Computed values

Crystal  Symmetry  experiment  Functional  Formation energy [eV per atom]
Zr$_4$MoCu$_3$  No. 123  -  r2SCAN  -0.10
YMnGaO5  Pbam  -  r2SCAN+U  -2.71
V$_2$RhGa  No. 59  -  r2SCAN  -0.42
YbHgSn  No. 186  -  r2SCAN  -0.58
PbMgZnF$_6$  No. 163  -  r2SCAN  -2.98
YMn3Ge2  P63/mmc  -  r2SCAN  -0.46
Fe3Ge2O8  P21/c  -  r2SCAN+U  -1.77
La5PdAu2  Pbam  -  r2SCAN  -0.63
Sr3Pt2Sn3  C2/m  -  r2SCAN  -0.82
Ba$_3$Si$_4$  No. 71  Ba3Si4 (P42/mnm): formation enthalpy -355 kJ/mol (give or take 0.032, by Knudsen effusion)  r2SCAN  -0.49
EuTa$_2$N$_4$  No. 63  -  r2SCAN  -1.41
Rb$_4$RaCl$_6$  No. 63  -  r2SCAN+rVV10  -2.43
La$_2$Pd$_2$Al  No. 15  -  r2SCAN  -0.82
ZrMn  No. 227  -  r2SCAN  -0.11
Cs$_2$MnW$_3$O$_{12}$  No. 166  -  r2SCAN+U  -2.23
ThPtAl  No. 189  -  r2SCAN  -1.15